{"formula": "Cr2SiO4", "sg": "Fddd", "xc": "MS2", "formation energy [eV per atom]": -2.14}
{"formula": "cubic Laves phase TaCo2", "xc": "PBE0", "formation energy [eV per atom]": -0.03}
{"formula": "half-Heusler YPtSb", "xc": "revPBE", "formation energy [eV per atom]": -1.21}
{"formula": "olivine-type Cd2GeO4", "xc": "optB88-vdW", "formation energy [eV per atom]": -1.53}
{"formula": "alpha-Cr2O3", "xc": "vdW-DF2", "formation energy [eV per atom]": -2.33, "experimental value": "formation enthalpy = -1139.7 kJ/mol, or -2.3624 eV/atom (298 K)"}
{"formula": "Cs2CO3", "sg": "#14", "xc": "r²SCANh", "formation energy [eV per atom]": -1.88, "experimental value": "formation enthalpy = -274.2 kcal/mol (298 K)"}
{"formula": "delafossite CuGaO2", "xc": "r²SCAN+rVV10", "formation energy [eV per atom]": -1.55}
{"formula": "pyrite-type RuS2", "sg": "Pa-3", "xc": "PET-OMATPES (a learned potential that was trained on r²SCAN), at its own relaxed structure and not DFT's", "formation energy [eV per atom]": -0.68, "experimental value": "formation enthalpy = -206 kJ/mol, or -0.711 eV per atom"}
{"formula": "LaCu2", "sg": "P6/mmm", "xc": "HSEsol", "formation energy [eV per atom]": -0.17}
{"formula": "CsBiGeS4", "sg": "#14", "xc": "rVV10", "formation energy [eV per atom]": -0.71}
{"formula": "cubic Laves phase HfV2", "xc": "GGA-PBEsol", "formation energy [eV per atom]": 0.04}
{"formula": "Ba2BiInSe5", "sg": "Cmc21", "xc": "r²SCAN", "formation energy [eV per atom]": -1.44}
{"formula": "HfRh3", "sg": "Pm-3m", "xc": "r²SCAN", "formation energy [eV per atom]": -0.78}
{"formula": "Cd4As2Br3", "sg": "#205", "xc": "AM05", "formation energy [eV per atom]": -0.46}
{"formula": "Ta3N5", "sg": "Cmcm", "xc": "r²SCAN+rVV10, corrected for spin-orbit coupling", "formation energy [eV per atom]": -1.31, "experimental value": "formation enthalpy = -849.8 kJ/mol (powder, high-temperature oxide melt drop solution calorimetry)"}
{"formula": "WCl6", "sg": "R-3", "xc": "PBE+U", "formation energy [eV per atom]": -0.92, "experimental value": "formation enthalpy = -602.5 kJ/mol, or -0.8921 eV/atom (298 K)"}